Computed values

r2SCAN meta-GGA predicts that Sn3PbSeS3 in Pm-3m has a D_calc of 5.952 g cm⁻³ and a mean nearest-neighbour distance of 2.953 Å.
DFT (PBE) predicts that orthorhombic ZrTi₃N₄ in Cmmm (+1% uniaxial deformation along [100]) has a DOS near EF (about ±0.4 eV) of 0.417 states/eV per atom, a strain energy Es of 1.219 meV per atom and a stress along the uniaxial loading direction (positive for tension) of 3.888 GPa.
MACE-MPA-0+D3(BJ) (machine-learned potential) predicts that rock-salt zinc monoxide in Fm3̄m has a modulus of rigidity (Hill average) of 73.43 GPa, a Young's modulus E in the Hill approximation of 195.8 GPa, an energy relative to zinc blende of 86.50 meV per atom, a ν (Hill average) of 0.333, a vL (polycrystal) of 6.573 km/s and an aggregate shear-wave velocity VS of 3.289 km/s. In experiments on ZnO (P63mc), the shear modulus is 45.6 GPa (polycrystal, 298 K), the Young's modulus is 123.5 GPa (ceramic, pore-free), the Poisson's ratio is 0.34 and the longitudinal speed of sound is 6.33 km/s. In experiments on ZnO (zincite, P63mc), the transverse speed of sound is 2.95 km/s.
DFT (PBE) predicts that monoclinic KBiZr₂O₆ in C2/m has a mh* (harmonic average over directions) of 0.718 m0.
DFT (PBEsol) predicts that rhombohedral Fe₂CuNi in R3̄m has a D_calc of 8.813 g cm⁻³, a mean nearest-neighbour distance of 2.478 Å, an a of 2.480 Å, a unit-cell parameter c of 24.82 Å and a mean distance d_avg of the 12 nearest atoms from the Cu site of 2.517 Å.
PET-MAD-S 1.6+D3(BJ) (machine-learned potential) gives ZnS in P63mc a mean atomic volume of 19.3 Å³ per atom. Measurements on it find a volume of 19.78 Å³/atom (16-layer polytype, diffraction).
PBE+U predicts that triclinic MnV₂P₄O₁₄ in P1̄ has an a of 4.876 Å, a lattice constant b of 7.027 Å and a unit-cell parameter c of 7.897 Å.
rigid-ion Morse (force field) gives cubic barium zirconium oxide in Pm3̄m ((001) in-plane biaxial strain of +4.5%) a lowest q = 0 optical phonon frequency ν_opt (minus sign if imaginary) of 115.3 1/cm.
PBE+SOC gives CuPt-ordered In₂PAs in R3m a mean atomic volume of 28.0 Å³ per atom.
MACE-MPA-0 (machine-learned potential) predicts that SnGe2SiO8 in C2/m (-3% biaxial strain in the (001) plane) has a strain energy Es of 22.27 meV per atom and an average in-plane stress (tensile positive) of -12.21 GPa.
Stillinger-Weber (force field) predicts that trigonal Hg₃S₂Se in P31m has a lowest q = 0 optical phonon frequency ν_opt (minus sign if imaginary) of 51.37 1/cm.
DFT (PBEsol) predicts that orthorhombic trisodium antimonide (Na₃Sb) in Pmm2 (ε = +2.4% along [010], all other strain components zero) has a stress along the uniaxial loading direction (positive for tension) of 1.029 GPa.
PET-OMAD-S (machine-learned potential) predicts that orthorhombic VW₃ in Cmmm ((010) in-plane biaxial strain of +0.8%) (remark: without LO-TO splitting) has a highest-frequency Γ mode without LO–TO splitting of 266 1/cm.
r2SCAN meta-GGA gives hexagonal ZrMoN₂ in P6̄m2 ((0001) in-plane biaxial strain of +1%) a calculated band gap of 0.00 eV.
DFT (PBE) gives YFe8Al4 in I4/mmm a magnetic moment per atom of 1.18 Bohr magnetons per atom.
r2SCAN meta-GGA predicts that Mg3Zn5O8 in Amm2 (remark: doubtful: it includes the strain energy of another functional's geometry) has a relative energy E_rel (reference: C2 ordering) of 2.130 meV per atom.
DFT (PBEsol) gives rhombohedral copper chromium disulfide (CuCrS₂) in R3̄m a CBM effective mass of 0.80 m0.
PW91 predicts that monoclinic LuScTa₂O₈ in Cm has a calculated band gap of 3.56 eV.
DFT (PBE) gives cubic LiPbTiH₆ in F4̄3m ((001) in-plane biaxial strain of +1%) a mean atomic volume of 11.8 Å³ per atom.
DFT (PBEsol) gives aluminium antimonide (AlSb) (+3% uniaxial deformation along [001]) (remark: without LO-TO splitting) a highest-frequency Γ mode without LO–TO splitting of 309 1/cm. Experimentally, unstrained AlSb (F-43m) has a highest zone-centre phonon of 319 cm⁻¹ (infrared reststrahlen reflectivity).
DFT (PBEsol) gives TlGaBiI in P63mc a heat of formation of -0.03 eV/atom.
PET-OMAD-S+D3(BJ) (machine-learned potential) predicts that rhombohedral Sc₅Al₂N₇ in R3̄m has a mean atomic volume of 10.1 Å³ per atom.
r2SCAN meta-GGA predicts that orthorhombic NiCu₃ in Cmmm (at 3 GPa) has an a of 2.652 Å, a lattice constant b of 4.075 Å, a unit-cell parameter c of 8.167 Å, a D_calc of 9.380 g cm⁻³, a mean nearest-neighbour distance of 2.418 Å and a shortest bond length from Ni to its first coordination sphere of 2.413 Å.
WC gives ilmenite-type LiNbO3 in R-3 (at 12 GPa) (remark: without LO-TO splitting) a highest-frequency Γ mode without LO–TO splitting of 796 1/cm. In experiments on LiNbO3 (R-3) at ambient pressure, the highest zone-centre phonon is 738 cm⁻¹ (powder, Raman scattering).